DFT results

Hg3ZnSe4 [I-42m] | Stillinger-Weber (force field) | isotropic shear modulus μ (Hill approximation): 20.86 GPa | isotropic Young's modulus in the Voigt–Reuss–Hill (VRH) scheme: 55.56 GPa | second-order elastic constant C11: 76.47 GPa | second-order elastic constant C12: 44.19 GPa | second-order elastic constant C13: 44.54 GPa | second-order elastic constant C33: 76.46 GPa
Sr3AsCl3 [Pm-3m] | PET-OMAD-S (machine-learned potential) | isotropic shear modulus μ (Hill approximation): 21.04 GPa | isotropic Young's modulus in the Voigt–Reuss–Hill (VRH) scheme: 52.98 GPa | second-order elastic constant C11: 86.31 GPa | second-order elastic constant C12: 11.81 GPa | second-order elastic constant C44: 14.07 GPa | ν (Hill average): 0.259
Cd4SSe2Te [R3m] | Stillinger-Weber (force field) | isotropic shear modulus μ (Hill approximation): 28.30 GPa | isotropic Young's modulus in the Voigt–Reuss–Hill (VRH) scheme: 71.61 GPa | second-order elastic constant C11: 88.59 GPa | second-order elastic constant C12: 31.55 GPa | second-order elastic constant C13: 30.04 GPa | second-order elastic constant C33: 97.91 GPa
ZrTiPd [Cmcm] | PET-OMat-S (machine-learned potential) | isotropic shear modulus μ (Hill approximation): 39.98 GPa | isotropic Young's modulus in the Voigt–Reuss–Hill (VRH) scheme: 108.2 GPa | maximum zone-centre vibrational frequency of the computational cell: 254.4 cm-1 | mixing energy relative to Zr2Pd and Ti2Pd in the I4/mmm structure: 29.69 meV atom⁻¹ | ν (Hill average): 0.352 | polycrystalline P-wave velocity: 4.857 km/s
Sc3Y2N5 [I4/mmm] | PBEsol | isotropic shear modulus μ (Hill approximation): 142.6 GPa | isotropic Young's modulus in the Voigt–Reuss–Hill (VRH) scheme: 341.7 GPa | second-order elastic constant C11: 377.7 GPa | second-order elastic constant C12: 92.39 GPa | second-order elastic constant C13: 92.73 GPa | second-order elastic constant C33: 385.8 GPa
CoNi2In3 [P4/mmm] | PET-OMat-S (machine-learned potential) | isotropic shear modulus μ (Hill approximation): 37.54 GPa | isotropic Young's modulus in the Voigt–Reuss–Hill (VRH) scheme: 101.5 GPa | second-order elastic constant C11: 138.5 GPa | second-order elastic constant C12: 97.80 GPa | second-order elastic constant C13: 104.2 GPa | second-order elastic constant C33: 138.0 GPa
Pb3SnSe4 [Cmmm] | PBEsol | isotropic shear modulus μ (Hill approximation): 30.48 GPa | isotropic Young's modulus in the Voigt–Reuss–Hill (VRH) scheme: 77.00 GPa | ν (Hill average): 0.263 | polycrystalline P-wave velocity: 3.473 km/s | transverse elastic wave velocity in the polycrystal: 1.970 km/s | Debye temperature from elastic wave velocities: 215.0 K
Cd2SnSiAs4 [I-42m] | PET-MAD-S 1.6 (machine-learned potential) | isotropic shear modulus μ (Hill approximation): 28.01 GPa | isotropic Young's modulus in the Voigt–Reuss–Hill (VRH) scheme: 72.33 GPa | second-order elastic constant C11: 79.05 GPa | second-order elastic constant C12: 44.87 GPa | second-order elastic constant C13: 45.76 GPa | second-order elastic constant C33: 88.87 GPa
Li2AlRhO4 [P2/m] | SevenNet-0 (machine-learned potential) | isotropic shear modulus μ (Hill approximation): 57.27 GPa | isotropic Young's modulus in the Voigt–Reuss–Hill (VRH) scheme: 148.2 GPa | ν (Hill average): 0.293 | polycrystalline P-wave velocity: 6.419 km/s | transverse elastic wave velocity in the polycrystal: 3.471 km/s | Debye temperature from elastic wave velocities: 553.0 K
Ta6Nb [R-3] | MACE-MPA-0 (machine-learned potential) | isotropic shear modulus μ (Hill approximation): 31.11 GPa | isotropic Young's modulus in the Voigt–Reuss–Hill (VRH) scheme: 88.63 GPa | second-order elastic constant C11: 234.7 GPa | second-order elastic constant C12: 172.4 GPa | second-order elastic constant C13: 177.1 GPa | second-order elastic constant C33: 239.5 GPa
CaCl2 [Fm-3m] | PBEsol | isotropic shear modulus μ (Hill approximation): 14.92 GPa | isotropic Young's modulus in the Voigt–Reuss–Hill (VRH) scheme: 40.18 GPa | energy per atom referenced to the Pnnm structure: 22.68 meV atom⁻¹ | ν (Hill average): 0.347 | polycrystalline P-wave velocity: 5.012 km/s
InAlO3 [R3c] | PBEsol | isotropic shear modulus μ (Hill approximation): 101.3 GPa | isotropic Young's modulus in the Voigt–Reuss–Hill (VRH) scheme: 256.2 GPa | second-order elastic constant C11: 375.1 GPa | second-order elastic constant C12: 155.5 GPa | second-order elastic constant C13: 92.26 GPa
HgAsAlSeTe3 [P1] | rev-vdW-DF2 | isotropic shear modulus μ (Hill approximation): 10.55 GPa | isotropic Young's modulus in the Voigt–Reuss–Hill (VRH) scheme: 27.96 GPa | ν (Hill average): 0.326 | polycrystalline P-wave velocity: 2.678 km/s | transverse elastic wave velocity in the polycrystal: 1.362 km/s
Fe4AlGa3Ge4 [I4mm] | SevenNet-l3i5 (machine-learned potential) | isotropic shear modulus μ (Hill approximation): 35.82 GPa | isotropic Young's modulus in the Voigt–Reuss–Hill (VRH) scheme: 96.74 GPa | maximum zone-centre vibrational frequency of the computational cell: 265.2 cm-1 | mixing energy relative to FeAlGe and FeGaGe in the P4/nmm structure: -0.602 meV atom⁻¹ | ν (Hill average): 0.350 | polycrystalline P-wave velocity: 4.689 km/s
Sn5PbAs6 [Cm] | PET-MAD-S 1.6+D3(BJ) (machine-learned potential) | isotropic shear modulus μ (Hill approximation): 18.66 GPa | isotropic Young's modulus in the Voigt–Reuss–Hill (VRH) scheme: 46.19 GPa | ν (Hill average): 0.238
CdSiF6 [R-3] | PBEsol | isotropic shear modulus μ (Hill approximation): 21.94 GPa | isotropic Young's modulus in the Voigt–Reuss–Hill (VRH) scheme: 50.52 GPa | second-order elastic constant C11: 48.23 GPa | second-order elastic constant C12: -5.38 GPa | second-order elastic constant C13: 21.89 GPa
Ba3MgZn2Cu6 [C2/m] | PBEsol | isotropic shear modulus μ (Hill approximation): 20.63 GPa | isotropic Young's modulus in the Voigt–Reuss–Hill (VRH) scheme: 54.16 GPa | maximum zone-centre vibrational frequency of the computational cell: 306.0 cm-1 | mixing energy relative to BaMgCu2 and BaZnCu2 in the R-3m structure: 6.155 meV atom⁻¹ | ν (Hill average): 0.313 | polycrystalline P-wave velocity: 3.585 km/s
Ru2CuAl [P4mm] | PET-MAD-S 1.6 (machine-learned potential) | isotropic shear modulus μ (Hill approximation): 102.9 GPa | isotropic Young's modulus in the Voigt–Reuss–Hill (VRH) scheme: 262.8 GPa | second-order elastic constant C11: 325.9 GPa | second-order elastic constant C12: 109.4 GPa | second-order elastic constant C13: 172.8 GPa | second-order elastic constant C33: 215.9 GPa
LiSrBi [P63/mmc] | SevenNet-l3i5+D3(BJ) (machine-learned potential) | isotropic shear modulus μ (Hill approximation): 18.83 GPa | isotropic Young's modulus in the Voigt–Reuss–Hill (VRH) scheme: 48.15 GPa | second-order elastic constant C11: 74.78 GPa | second-order elastic constant C12: 28.04 GPa | second-order elastic constant C13: 26.07 GPa | second-order elastic constant C33: 37.38 GPa
CsAcSeS [P2/m] | PBEsol | isotropic shear modulus μ (Hill approximation): 18.45 GPa | isotropic Young's modulus in the Voigt–Reuss–Hill (VRH) scheme: 46.92 GPa | maximum zone-centre vibrational frequency of the computational cell: 214.7 cm-1 | mixing energy relative to CsAcS2 and CsAcSe2 in the R-3m structure: 8.139 meV atom⁻¹ | ν (Hill average): 0.271 | polycrystalline P-wave velocity: 3.275 km/s
ScHfIr2 [Cmmm] | MACE-MPA-0 (machine-learned potential) (remark: doubtful: it relaxed to a cell whose proportions differ from the given one's by over 8%) | isotropic shear modulus μ (Hill approximation): 32.14 GPa | isotropic Young's modulus in the Voigt–Reuss–Hill (VRH) scheme: 90.77 GPa | ν (Hill average): 0.412 | polycrystalline P-wave velocity: 3.832 km/s | transverse elastic wave velocity in the polycrystal: 1.483 km/s | Debye temperature from elastic wave velocities: 193.7 K
chalcopyrite copper indium diselenide [I-42d] | PBEsol | isotropic shear modulus μ (Hill approximation): 22.49 GPa | isotropic Young's modulus in the Voigt–Reuss–Hill (VRH) scheme: 60.29 GPa | second-order elastic constant C11: 80.51 GPa | second-order elastic constant C12: 54.00 GPa | second-order elastic constant C13: 54.14 GPa | second-order elastic constant C33: 81.32 GPa [observed: shear modulus = 21.81 GPa (polycrystal, 295 K, from pulse-echo speeds of sound), Young's modulus = 68.8 GPa (chalcopyrite, ultrasound)]
ZrTi2ZnIn2 [I4/mmm] | PET-OMat-S (machine-learned potential) | isotropic shear modulus μ (Hill approximation): 42.89 GPa | isotropic Young's modulus in the Voigt–Reuss–Hill (VRH) scheme: 111.7 GPa | maximum zone-centre vibrational frequency of the computational cell: 242.0 cm-1 | mixing energy relative to Zr3ZnIn2 and Ti3ZnIn2 in the P4/mmm structure: 4.305 meV atom⁻¹ | ν (Hill average): 0.302 | polycrystalline P-wave velocity: 4.644 km/s
HfTiNbGe [P4mm] | MACE-MPA-0 (machine-learned potential) | isotropic shear modulus μ (Hill approximation): 51.84 GPa | isotropic Young's modulus in the Voigt–Reuss–Hill (VRH) scheme: 138.6 GPa | second-order elastic constant C11: 189.1 GPa | second-order elastic constant C12: 135.7 GPa | second-order elastic constant C13: 97.11 GPa | second-order elastic constant C33: 235.8 GPa
Ti2MoPd [P4/mmm] | EAM (force field) | isotropic shear modulus μ (Hill approximation): 56.43 GPa | isotropic Young's modulus in the Voigt–Reuss–Hill (VRH) scheme: 151.2 GPa | second-order elastic constant C11: 209.1 GPa | second-order elastic constant C12: 130.9 GPa | second-order elastic constant C13: 141.6 GPa | second-order elastic constant C33: 177.3 GPa
Zn4SSe2Te [R3m] | Stillinger-Weber (force field) | isotropic shear modulus μ (Hill approximation): 36.11 GPa | isotropic Young's modulus in the Voigt–Reuss–Hill (VRH) scheme: 95.32 GPa | second-order elastic constant C11: 153.4 GPa | second-order elastic constant C12: 71.65 GPa | second-order elastic constant C13: 55.56 GPa | second-order elastic constant C33: 128.1 GPa
MgZr2O5 [Cmcm] | SevenNet-0+D3(BJ) (machine-learned potential) | isotropic shear modulus μ (Hill approximation): 53.83 GPa | isotropic Young's modulus in the Voigt–Reuss–Hill (VRH) scheme: 143.2 GPa | maximum zone-centre vibrational frequency of the computational cell: 690.3 cm-1 | ν (Hill average): 0.331 | polycrystalline P-wave velocity: 6.994 km/s | transverse elastic wave velocity in the polycrystal: 3.518 km/s
MgZn3Se4 [P3m1] | PET-OMat-S (machine-learned potential) | isotropic shear modulus μ (Hill approximation): 23.48 GPa | isotropic Young's modulus in the Voigt–Reuss–Hill (VRH) scheme: 61.26 GPa | second-order elastic constant C11: 85.96 GPa | second-order elastic constant C12: 39.08 GPa | second-order elastic constant C13: 30.35 GPa | second-order elastic constant C33: 98.60 GPa
Zn2HgGe3As6 [C2] | SevenNet-0 (machine-learned potential) | isotropic shear modulus μ (Hill approximation): 13.91 GPa | isotropic Young's modulus in the Voigt–Reuss–Hill (VRH) scheme: 38.47 GPa | ν (Hill average): 0.383 | polycrystalline P-wave velocity: 3.605 km/s | transverse elastic wave velocity in the polycrystal: 1.573 km/s | Debye temperature from elastic wave velocities: 181.9 K
Mg2PbGeN4 [Pmn21] | PBEsol | isotropic shear modulus μ (Hill approximation): 64.75 GPa | isotropic Young's modulus in the Voigt–Reuss–Hill (VRH) scheme: 166.5 GPa | ν (Hill average): 0.286 | polycrystalline P-wave velocity: 6.000 km/s | transverse elastic wave velocity in the polycrystal: 3.286 km/s
La2CN2O2 [P-3m1] | PET-MAD-S 1.6 (machine-learned potential) | isotropic shear modulus μ (Hill approximation): 20.05 GPa | isotropic Young's modulus in the Voigt–Reuss–Hill (VRH) scheme: 56.37 GPa | second-order elastic constant C11: 139.1 GPa | second-order elastic constant C12: 71.76 GPa | second-order elastic constant C13: 76.66 GPa | second-order elastic constant C33: 171.2 GPa
Ba2Rh2Si5Ge [Amm2] | MACE-MPA-0 (machine-learned potential) | isotropic shear modulus μ (Hill approximation): 42.11 GPa | isotropic Young's modulus in the Voigt–Reuss–Hill (VRH) scheme: 109.1 GPa | maximum zone-centre vibrational frequency of the computational cell: 326.3 cm-1 | mixing energy relative to BaRhGe3 and BaRhSi3 in the I4mm structure: -2.319 meV atom⁻¹ | ν (Hill average): 0.295 | polycrystalline P-wave velocity: 5.040 km/s